Computed values

We ran r²SCAN+D3(BJ) on Li₃Cl₂At (Imm2, orthorhombic) ((001) plane strained biaxially by -2.4%) and found that its calculated E_g (direct) is 3.752 eV.
When ordered Bi₂S₀.₅Se₀.₅Te₂ (Pm, monoclinic) is calculated with BEEF-vdW, the calculated E_g (direct) is 0.914 eV.
We ran r²SCAN on GeTiO4 (Cmmm) and found that its calculated E_g (direct) is 1.689 eV.
We ran HSE06 on MgCu₂GeSe₄ (I-42m, tetragonal) (ε_[001] = +1.5%, uniaxial) and found that its calculated E_g (direct) is 1.275 eV, its strain energy per atom is 0.619 meV atom⁻¹ and its axial stress under uniaxial loading (tensile positive) is 0.638 GPa.
When KLi₃TiS₄ (P-43m, cubic) is calculated with DD-r²SCANH, the calculated E_g (direct) is 5.497 eV.
We ran HSE06 on Li2GaBTe4 (I-4) and found that its calculated E_g (direct) is 2.596 eV.
When SrSc2HfO6 (R-3) is calculated with HSE06, the calculated E_g (direct) is 6.249 eV.
When BaHgSe₂ (Amm2, orthorhombic) (ε_[100] = -1%, uniaxial) is calculated with Hartree-Fock, the calculated E_g (direct) is 7.616 eV. In the lab, unstrained BaHgSe2 (Pmc21) shows a band gap of 1.56 eV (optical diffuse reflectance spectroscopy).
When ordered Hf₀.₈Ti₀.₂S₁.₂Se₀.₈ (P3m1, trigonal) (ε_[1-100] = +0.5%, uniaxial) is calculated with HSE06+D3(BJ), the calculated E_g (direct) is 0.964 eV, the strain energy per atom is 0.235 meV atom⁻¹ and the axial stress under uniaxial loading (tensile positive) is 0.700 GPa.
We ran r²SCAN on ordered Mg₀.₅Hg₀.₅S (R3m, rhombohedral) (2 GPa) and found that its calculated E_g (direct) is 1.203 eV.
When CsRbS (R-3m) is calculated with DSH, the calculated E_g (direct) is 4.557 eV.
When CdSb₂ (I4₁22, tetragonal) is calculated with r²SCAN+rVV10 (remark: doubtful: the gap is so narrow that the bands may be crossed or inverted), the calculated E_g (direct) is 0.470 eV.
We ran GW (G0W0 from HSE06) on carbon (Fd-3m, cubic) ([001], [110] shear strain component = +2.25%) and found that its calculated E_g (direct) is 7.436 eV. As measured, unstrained C (diamond, Fd-3m) has a smallest direct gap of 7.3 eV (Γ25'v to Γ15c).
We ran HSEsol on K₂SrSnS₄ (I-42m, tetragonal) and found that its calculated E_g (direct) is 3.427 eV.
We ran HSE06 on YSc₂InN₄ (I-4m2, tetragonal) ((001) plane strained biaxially by -1.6%) and found that its calculated E_g (direct) is 1.829 eV.
We ran r²SCAN on Al₃NAs₂ (I-4m2, tetragonal) (16 GPa) and found that its calculated E_g (direct) is 1.157 eV.